First-principles data

When titanium trisulphide (P2_1/m) is calculated with r²SCAN+D3(BJ), the highest zone-centre vibration of the computed cell is 572.0 cm⁻¹. When NiV2 (C2/m) is calculated with SevenNet-0 (machine-learned potential), the highest zone-centre vibration of the computed cell is 212.7 cm⁻¹. We ran DFT (PBEsol) on KFrBr2 (R-3m) and found that its highest zone-centre vibration of the computed cell is 113.8 cm⁻¹. We ran r2SCAN meta-GGA on Pt3Cs2Se4 (Fmmm) and found that its highest zone-centre vibration of the computed cell is 236.5 cm⁻¹. When Mg3NiO4 (Pm-3m) (-3% uniaxial strain along [110]) is calculated with DFT (PBEsol), the highest zone-centre vibration of the computed cell is 569.5 cm⁻¹, the largest spin moment on one atom is 1.268 μB, the energy relative to the unstrained cell is 8.028 meV/atom and the uniaxial stress, positive in tension is -9.549 GPa. We ran PET-MAD-S 1.6 (machine-learned potential) on InTlFrCl3 (Cmmm) and found that its highest zone-centre vibration of the computed cell is 141.4 cm⁻¹. When Cd2Rb2F4BrCl (I4mm) is calculated with r²SCAN+D4, the highest zone-centre vibration of the computed cell is 429.7 cm⁻¹. When Ti4CdZnO10 (Amm2) is calculated with HSE06 hybrid DFT, the highest zone-centre vibration of the computed cell is 1002 cm⁻¹ and the energy of mixing from ZnTi2O5 and CdTi2O5 in the Cmcm structure is 8.496 meV/atom. We ran PET-OMat-S (machine-learned potential) on Y4SiGe3 (Cm) and found that its highest zone-centre vibration of the computed cell is 274.8 cm⁻¹ and its energy of mixing from YSi and YGe in the Cmcm structure is 6.899 meV/atom. We ran HSE06 hybrid DFT on MnNaSb (P4/nmm) (-1% uniaxial strain along [100]) and found that its highest zone-centre vibration of the computed cell is 204.7 cm⁻¹, its largest spin moment on one atom is 4.590 μB, its energy relative to the unstrained cell is 0.388 meV/atom and its uniaxial stress, positive in tension is -0.512 GPa. In the lab, unstrained MnNaSb (P4/nmm) shows an ordered moment of 4.08 μB (powder, for Mn, 24 K, neutron diffraction). We ran DFT (PBEsol) on mercury titanate (R-3) and found that its highest zone-centre vibration of the computed cell is 645.9 cm⁻¹. We ran r2SCAN meta-GGA on Rb2LiIrI2Br4 (C2/m) and found that its highest zone-centre vibration of the computed cell is 271.7 cm⁻¹ and its energy of mixing from Rb2LiIrBr6 and Rb2LiIrI6 in the P-3m1 structure is -0.672 meV/atom. When BiMg2AsO6 (Cmcm) is calculated with DFT (PBEsol), the highest zone-centre vibration of the computed cell is 911.8 cm⁻¹. When CuGaSeTe (I212121) is calculated with r2SCAN meta-GGA, the highest zone-centre vibration of the computed cell is 221.7 cm⁻¹. We ran r2SCAN meta-GGA on GaInZnTe3S (P1) and found that its highest zone-centre vibration of the computed cell is 301.6 cm⁻¹ and its energy of mixing from ZnInGaTe4 and ZnInGaS4 in the I-4 structure is 25.99 meV/atom. We ran DFT (PBEsol) on Ag2CoSnS4 (I-42m) (-0.8% biaxial strain in the (100) plane) and found that its highest zone-centre vibration of the computed cell is 328.6 cm⁻¹, its largest spin moment on one atom is 1.900 μB, its energy relative to the unstrained cell is 0.431 meV/atom and its mean in-plane stress, positive in tension is -0.408 GPa. We ran HSE06+D3 on hafnium(IV) bromide (P2/c) and found that its highest zone-centre vibration of the computed cell is 254.2 cm⁻¹. We ran r2SCAN meta-GGA on KNaNb2O6 (R3m) and found that its highest zone-centre vibration of the computed cell is 924.1 cm⁻¹. When CdZn3O2S2 (C2) is calculated with HSE06 hybrid DFT, the highest zone-centre vibration of the computed cell is 470.4 cm⁻¹ and the energy of mixing from Cd2OS and Zn2OS in the I-42d structure is 5.375 meV/atom. When CsISO2 (Cm) is calculated with DFT (PBEsol), the highest zone-centre vibration of the computed cell is 740.2 cm⁻¹ and the energy of mixing from CsIO3 and CsIS3 in the R3m structure is 72.99 meV/atom. We ran rVV10 on WMoZrO8 (P3m1) (remark: doubtful: it relaxed to a cell whose proportions differ from the given one's by over 8%) and found that its highest zone-centre vibration of the computed cell is 992.1 cm⁻¹ and its energy of mixing from ZrMo2O8 and ZrW2O8 in the P-3m1 structure is 0.226 meV/atom. When Ba2InRh3O8 (R3m) is calculated with r2SCAN meta-GGA, the highest zone-centre vibration of the computed cell is 586.4 cm⁻¹. When Co2Si3Ge (Pn-3m) is calculated with DFT-LDA, the highest zone-centre vibration of the computed cell is 365.2 cm⁻¹ and the energy of mixing from CoSi2 and CoGe2 in the Fm-3m structure is 31.53 meV/atom. When Cr4La2Si3GeC2 (I4mm) is calculated with r2SCAN meta-GGA (remark: doubtful: the cells may be in different spin or electronic states, so their differences needn't come from the stated change), the highest zone-centre vibration of the computed cell is 596.5 cm⁻¹.